WO₂ (space group #136), with the lattice vectors of SnO₂
functional: DFT (PBEsol)
remark: without LO-TO splitting
ω_max(Γ): 590 cm^-1

La₂PtAlSi₂ (space group #44)
functional: DFT (PBE)
formation energy from the elements: -0.9 eV per atom

HfSiO₄ (space group #113), under an applied pressure of 2.5 GPa
functional: r²SCAN+rVV10
m_e*: 1.58 mₑ

WMo₂N₃ (space group #12), under uniaxial strain of -2.4% in the [001] direction
functional: DFT (PBEsol)
average volume per atom: 10 Å³/atom

GeSi2O6 (space group C2/c)
functional: DFT (PBE)
average of the 6 shortest interatomic distances from the Ge site: 1.938 Å

ordered W₀.₅Mo₀.₅C (space group #25), under uniaxial strain of +0.8% in the [010] direction
functional: DFT (PBEsol)
density of states within about 0.2 eV of the Fermi energy: 0.187 states/eV per atom
mean Fermi speed: 4.961 10⁵ m/s
total energy per atom referenced to zero strain: 1.091 meV/atom
uniaxial stress (+ tensile, − compressive): 4.569 GPa

Ti4Ru5Ni (space group P4/mmm), -1.5% biaxial strain in the (110) plane
functional: DFT (PBE)
density of states within about 0.2 eV of the Fermi energy: 0.752 states/eV per atom
electron spin polarization in an energy window around E_F: -11.04 %
largest on-site spin moment: 0.578 Bohr magnetons

MnFeIn4O8 (space group F-43m), +1% biaxial strain in the (001) plane
functional: PW91
remark: not the ground state
magnetic moment per atom: 0.7 μ_B/atom

ordered Mg₀.₅Zn₀.₅O (space group #160), (0001) in-plane biaxial strain of -0.8%
functional: DFT (PBE)
theoretical VBM–CBM gap: 1.6 eV
measured: Mg0.5Zn0.5O (alloy, P63mc): band gap 4.5 eV (film)

ordered Hf₀.₅Zr₀.₅O₂ (space group #115)
functional: r2SCAN meta-GGA
theoretical VBM–CBM gap: 4.9 eV

Sn4SSeTe2 (space group P2/m), -3% biaxial strain in the (001) plane
functional: PBE0
remark: doubtful: the step to a band edge, which was taken from another method's bands, may not hold here
theoretical VBM–CBM gap: 1.0 eV

Na2TaNbO6 (space group R3), +2% biaxial strain in the (0001) plane
functional: DFT (PBEsol)
average volume per atom: 12 Å³/atom

AgCuAu₂Sn₂ (space group #71), under uniaxial strain of -0.75% in the [001] direction
functional: DFT (PBE)
average volume per atom: 20 Å³/atom

ScAu₂ (space group #139)
functional: r2SCAN meta-GGA
density of states within about 0.2 eV of the Fermi energy: 0.336 states/eV per atom
mean Fermi speed: 6.114 10⁵ m/s

RbBr (space group Fm-3m), on the lattice of KBr
functional: GW (G0W0@PBEsol)
theoretical VBM–CBM gap: 7.1 eV
measured: unstrained RbBr (NaCl structure, Fm-3m): band gap 7.2 eV

ordered W₀.₅Mo₀.₅Se₂, nanosheet, +2% in-plane biaxial strain
functional: MACE-MPA-0 (machine-learned potential)
total energy per atom referenced to zero strain: 11.54 meV/atom
average in-plane stress σ_2D (+ tensile, − compressive): 2.729 N/m

ordered InP₀.₃₇₅As₀.₆₂₅ (space group #6), ordered, space group Pm, 50% unlike pairs
functional: r2SCAN meta-GGA
average volume per atom: 27 Å³/atom

HfSn3O6 (space group P4/mmm)
functional: DFT (PBEsol)
ρ: 7.727 g/cm³
mean nearest-neighbor separation: 2.199 Å
length of lattice vector a: 4.089 Å
unit-cell parameter c: 8.103 Å
average of the 6 shortest interatomic distances from the Hf site: 2.043 Å

In₆PAs₃Sb₂ (space group #25)
functional: DFT-LDA
remark: doubtful
Debye temperature (elastic): 148.4 K

ordered CdS₀.₅Se₀.₅ (space group #156), under uniaxial strain of +1.5% in the [0001] direction
functional: DFT (PBE)
length of lattice vector a: 4.271 Å
unit-cell parameter c: 7.112 Å
ρ: 4.963 g/cm³
mean nearest-neighbor separation: 2.607 Å
minimum first-shell coordination distance d_min of Se: 2.662 Å
distance from selenium to the furthest atom in its first coordination sphere: 2.703 Å

Co₂Si (space group #194)
functional: DFT (PBEsol)
length of lattice vector a: 3.847 Å
unit-cell parameter c: 4.826 Å
ρ: 7.837 g/cm³
mean nearest-neighbor separation: 2.285 Å
minimum first-shell coordination distance d_min of Co: 2.221 Å
distance from cobalt to the furthest atom in its first coordination sphere: 2.528 Å
measured: Co2Si (α (orthorhombic), Pnma): density 7.42 g/cm³

BaSnHfZrO6 (space group I-4)
functional: r2SCAN meta-GGA
average volume per atom: 14 Å³/atom

ordered Cs₀.₅Rb₀.₅SnCl₃ (space group #123)
functional: DFT (PBE)
theoretical direct gap E_g,dir: 1.010 eV

ordered Sn₀.₅Si₀.₅P (space group #156)
functional: r2SCAN meta-GGA
average volume per atom: 27 Å³/atom